Calculated properties

In experiments on Cu2HgGeS4 (I-42m), the volume is 19.84 Å³/atom (diffraction).
Q: What does r2SCAN give for stannite Cu2HgGeS4 (I-42m)?
A: The volume is 20 Å³ per atom.

Task: estimate the HSE06 result for orthorhombic Cd3Zn2S2Te3 (Imm2).
Answer: lattice constant a 4.331 Å, lattice constant b 4.332 Å, lattice constant c 30.41 Å, density 5.327 g/cm³, mean distance to the nearest neighbour 2.601 Å and shortest distance between two atoms 2.436 Å

Task: estimate the PBEsol result for orthorhombic Au2Cu (010) (Pnma) (4.0 Å thin film) (remark: doubtful).
Answer: work function 5.2 eV

Task: estimate the r2SCAN result for zinc incorporated on the copper sublattice (site 1 of 4) in monoclinic Cu9Sn2Sb (C2/m) (on 1 of 36 sublattice sites).
Answer: substitution energy 0.2 eV

Task: estimate the HSE06 result for cobalt incorporated on the lithium sublattice (site 3 of 3) in beta-Li3TaO4 (on 1 of 12 sublattice sites).
Answer: lattice constant a 8.537 Å, lattice constant b 8.528 Å, lattice constant c 9.298 Å, mean distance from the doped site to its 6 nearest neighbours 2.193 Å and change in volume per atom 0.686 %

Q: What does LDA give for triclinic LaNiCu2 (P-1) (remark: doubtful: it includes the strain energy of another functional's geometry)?
A: The energy of formation is -0.2 eV per atom.

Q: What does PBEsol give for phosphorus incorporated on the oxygen sublattice (site 6 of 7) in monoclinic Zn2SeMoO7 (P2_1) (on 1 of 28 sublattice sites)?
A: The net spin moment of the cell is 1 μB and the largest spin moment on one atom is 0.379 μB.

Task: estimate the r2SCAN result for germanium incorporated on the tin sublattice (site 1 of 2) in orthorhombic Ni8AgCu4Sn3 (Pmmm) (on 1 of 6 sublattice sites).
Answer: substitution energy -0.3 eV

Task: estimate the BEEF-vdW result for indium incorporated on the gallium sublattice (12-fold site) in hexagonal IrGa2 (P-62m) (on 1 of 18 sublattice sites) (remark: doubtful: it includes the strain energy of another functional's geometry).
Answer: substitution energy 0.9 eV

Q: What does BLYP give for trigonal Pd2Si (P31m)?
A: The density of states within about 0.4 eV of the Fermi level is 0.229 states/eV per atom.

Task: estimate the PBEsol result for the (110) surface of Au8Ag (I4/mmm) (6.1 Å film).
Answer: work function 5.2 eV

Q: What does r2SCAN give for the (001) surface of Co6Cu (C2/m) (14.7 Å film)?
A: The surface energy is 2.7 J/m².